Simulation summary

PBEsol gives Hf<sub>4</sub>Ir<sub>4</sub>Bi<sub>3</sub>Sb (P-43m) a formation energy of -0.7 eV/atom.
PBEsol gives CdAl<sub>2</sub>O<sub>4</sub> (Pnma) a formation energy of -2.5 eV/atom. Measurements on CdAl2O4 (Fd-3m) find a formation enthalpy of -1917 kJ/mol (298 K, Kubaschewski's thermochemical tables).
MS-B86bl predicts that Zr<sub>3</sub>Ga (Pm-3n) has a formation energy of -0.3 eV/atom.
r2SCAN predicts that La<sub>3</sub>Ge (I4/mmm) has a formation energy of -0.4 eV/atom.